Measurements on unstrained NiSi (Pnma) find a volume of 12.15 Å³/atom (diffraction). PET-MAD-S 1.6 (machine-learned potential) predicts that B20 NiSi (P2₁3, No. 198) (+1.6% (001) biaxial strain) has a volume of 11.2 Å³ per atom.
SevenNet-l3i5 (machine-learned potential) gives Zr₃Hf₂O₁₀ (I4/mmm, No. 139) a volume of 11.2 Å³ per atom.
PET-OMat-S (machine-learned potential) predicts that In₃SbSeTe₅ (Cm, No. 8) has a volume of 33.3 Å³ per atom.
PBE gives NbHfGe₂O₈ (P-4m2, No. 115) a volume of 10.9 Å³ per atom.
PET-OMAD-S (machine-learned potential) predicts that Hf₂SrBaO₆ (P4/mmm, No. 123) (+1% (001) biaxial strain) has a volume of 14.2 Å³ per atom.
MACE-MPA-0 (machine-learned potential) predicts that Ta2NbWC3 (R3m) (at 10 GPa) has a volume of 11.7 Å³ per atom.
r²SCAN predicts that SiSn (Cm, No. 8) (+1.5% (001) biaxial strain) has a volume of 27.4 Å³ per atom.
GFN1-xTB (tight binding) gives SnSi₇C₄Ge₄ (P3m1, No. 156) (+0.8% (0001) biaxial strain) a volume of 17.2 Å³ per atom.